DFT results

According to HSE06, PtPd₂Zn [Pmmm] has a cell volume per atom of 14.7 A^3/atom.
Measurements on CoGa (Pm-3m) find a volume of 11.98 Å³/atom (diffraction). According to HSE06, beta-CoGa has a cell volume per atom of 11.5 A^3/atom.
According to r²SCAN+D3(BJ)-ATM, Na₂AlInH₈ [Amm2] has a cell volume per atom of 13.7 A^3/atom.
When Nb2Se (C2/m) is measured, the volume is 18.51 Å³/atom (diffraction). At the HSE06+D3(BJ) level, Nb2Se [P4/nmm] shows a cell volume per atom of 17.3 A^3/atom.
At the HSE06 level, MgYScIn [F4̄3m] shows a cell volume per atom of 24.4 A^3/atom.
According to LDA, Nb₂VRh [P4/mmm] has a cell volume per atom of 15.1 A^3/atom.
According to HSE06, La₂Rh [Pnnm] has a cell volume per atom of 33.1 A^3/atom.
At the MACE-MPA-0 (machine-learned potential) level, LuAuOSe [Cmme] shows a cell volume per atom of 18.4 A^3/atom.
At the r²SCAN+rVV10 level, AgHg2ScSe3S [Cm] shows a cell volume per atom of 27.1 A^3/atom.
At the r2SCAN level, La2CoNiSe6 [R-3] shows a cell volume per atom of 21.6 A^3/atom.
According to PBEsol, TaAu [Cmcm] has a cell volume per atom of 17.1 A^3/atom.
Experimentally, unstrained Al (Fm-3m) has a volume of 16.60 Å³/atom (diffraction). At the r2SCAN level, hcp aluminum (uniaxially strained by +1.6% along [0001]) shows a cell volume per atom of 16.1 A^3/atom.